Ga$_{2}$PSb in No. 160 was studied in GGA-PBEsol (remark: without LO-TO splitting), where its highest-frequency Γ mode without LO–TO splitting equals 351 cm⁻¹. Within GGA-PBEsol, MgY$_{2}$Zn in No. 123 is found to have a Debye characteristic temperature from elastic data of 283.1 K. Within PBEsol+DMFT, hexagonal FeGe (-1.2% [1$\bar{1}$00] uniaxial strain) is found to have a largest paramagnetic-state d-shell local moment at long times of 1.297 μB, a largest equal-time local magnetic moment of any d shell of 2.051 μB and a mass enhancement factor of 2.888. Within r2SCAN+D3(BJ), La$_{2}$GaSn in No. 38 (in the unit cell of Sr$_{2}$GaSn) is found to have an average DOS within approximately ±0.2 eV of the Fermi level of 0.974 states/eV per atom and an average Fermi velocity of 2.449 10⁵ m/s. Within MACE-MPA-0 (machine-learned potential), TiVPd$_{8}$ in No. 83 is found to have a volume per atom of 15.1 Å³ per atom. rock-salt CaSe in Fm-3m was studied in HISS, where its volume per atom equals 26.2 Å³ per atom. Cs$_{2}$LiGaCl$_{6}$ in No. 164 was studied in r2SCAN-L, where its electron band mass equals 0.89 mₑ. ZnZr$_{2}$N in No. 160 was studied in r²SCAN, where its formation enthalpy equals -1.04 eV/atom. RaMg$_{2}$TeS$_{2}$ in No. 71 was studied in r²SCAN, where its formation enthalpy equals -1.67 eV/atom. Within r²SCAN, RuB in No. 71 is found to have an average DOS within approximately ±0.2 eV of the Fermi level of 0.293 states/eV per atom, an average Fermi velocity of 6.550 10⁵ m/s, a Hill-averaged shear modulus G$_{H}$ of 158.0 GPa, a VRH-averaged elastic modulus E of 404.3 GPa, an energy relative to the P$\bar{6}$m2 phase of 1.08 meV atom⁻¹ and an isotropic Poisson ratio (VRH) of 0.280. AuCOBr in Pmn21 (on the lattice of CuCOBr) was studied in r2SCAN+D3(BJ)+SOC, where its theoretical bandgap equals 2.57 eV. Within r²SCAN, LaYNi$_{8}$Ge$_{2}$ in No. 71 is found to have an average DOS within approximately ±0.4 eV of the Fermi level of 0.634 states/eV per atom, an ω$_{max}$(Γ) of the simulation cell of 297.4 cm⁻¹ and an alloy formation enthalpy from the Cmmm parent compounds LaNi$_{4}$Ge and YNi$_{4}$Ge of 1.135 meV atom⁻¹. Within r²SCAN, PNO in I212121 (+0.8% uniaxial strain along [100]) is found to have a unit-cell parameter a of 4.481 Å, a unit cell dimension b of 4.786 Å, a lattice parameter c of 7.002 Å, a crystallographic density D$_{x}$ of 2.697 g/cm^3, a mean nearest-neighbor separation of 1.574 Å and a shortest P–X distance (X in the first shell) of 1.563 Å. Within vdW-DF-cx, Ba$_{4}$PBiO in No. 107 ([100], [001] shear strain component = +2.25%) is found to have a total energy per atom referenced to zero strain of 0.836 meV atom⁻¹ and a tangential stress of 0.349 GPa. WPt2Ni in Pmmm was studied in SOGGA, where its transverse wave speed c$_{T}$ in a polycrystalline solid equals 2.779 km s⁻¹ and its Debye characteristic temperature from elastic data equals 384.8 K. V$_{3}$Mo$_{3}$Pd$_{2}$ in No. 155 was studied in GGA-PBEsol, where its lowest Γ-point phonon frequency excluding acoustic modes (imaginary reported as negative) equals 103.6 cm⁻¹. Within HSE, Nb$_{2}$In in No. 139 is found to have an average DOS within approximately ±0.2 eV of the Fermi level of 0.500 states/eV per atom, an average Fermi velocity of 5.189 10⁵ m/s, a Hill-averaged shear modulus G$_{H}$ of 81.01 GPa, a VRH-averaged elastic modulus E of 204.7 GPa, an elastic constant C$_{11}$ of 229.0 GPa and an elastic constant C$_{12}$ of 138.0 GPa. Au2HgSiS2Se2 in C2 was studied in PET-OMAD-S+D3(BJ) (machine-learned potential), where its formation enthalpy equals -0.19 eV/atom. Cd$_{2}$Hg$_{3}$S$_{3}$Se$_{2}$ in No. 44 was studied in GW (G0W0@r2SCAN) (remark: doubtful: differences from other cells or methods may come from unequal k-meshes, smearings or other settings), where its theoretical minimum vertical band gap equals 0.373 eV. LuTaO$_{4}$ in No. 119 was studied in SCAN+rVV10, where its theoretical bandgap equals 3.02 eV. Within PET-MAD-S 1.6 (machine-learned potential), Ge$_{2}$BiSbSe$_{5}$ in No. 8 is found to have a volume per atom of 27.5 Å³ per atom. Within PBEsol+D3(BJ), GaAl$_{2}$N$_{3}$ in No. 129 ((110) biaxial strain, ε = -1.2%) is found to have a theoretical bandgap of 2.29 eV. Experiment gives GaAl2N3 (alloy, P63mc) a band gap of 4.87 eV (film, optical transmittance and reflectance). Within LDA, Zr$_{4}$CdGa in No. 97 is found to have an average DOS within approximately ±0.2 eV of the Fermi level of 1.142 states/eV per atom. Rb2YH5 in I4mm was studied in HSE (remark: doubtful), where its direction-averaged hole mass m$_{h}$ (harmonic mean) equals 3.918 mₑ. Within MS-B86bl, ZrMo5Ge2 in P-4m2 is found to have a formation enthalpy of -0.23 eV/atom. TiZnAl in No. 187 (in the unit cell of TiZnGa) was studied in r²SCAN, where its average DOS within approximately ±0.2 eV of the Fermi level equals 0.416 states/eV per atom, its average Fermi velocity equals 3.832 10⁵ m/s, its direction-averaged ω$_{p}$ equals 3.432 eV, its basal-plane Drude plasma energy ħω_p equals 2.179 eV, its c-axis Drude plasma frequency equals 5.082 eV and its ρ × λ (directional average) equals 17.95 10⁻¹⁶ Ω m². Within revPBE0, ZnY$_{4}$Se$_{7}$ in No. 8 is found to have a theoretical bandgap of 2.08 eV. TaTi$_{3}$C$_{4}$ in No. 65 was studied in GFN1-xTB (tight binding) (remark: without LO-TO splitting), where its highest-frequency Γ mode without LO–TO splitting equals 709 cm⁻¹. Within HSE, Zr$_{2}$SiGeTeSe in No. 25 is found to have an alloy formation enthalpy from the P4mm parent compounds Zr$_{2}$Si$_{2}$TeSe and Zr$_{2}$Ge$_{2}$TeSe of 4.066 meV atom⁻¹. Within r2SCAN+rVV10, FeSb$_{2}$ in No. 140 is found to have a volume per atom of 20.2 Å³ per atom. When FeSb2 (Pnnm) is measured, the volume is 20.32 Å³/atom (diffraction). Within r2SCAN+rVV10, Cu3InAl2 in P4/mmm is found to have a formation enthalpy of -0.06 eV/atom. FeIr$_{2}$Rh in No. 119 was studied in HISS, where its lowest Γ-point phonon frequency excluding acoustic modes (imaginary reported as negative) equals 139.2 cm⁻¹.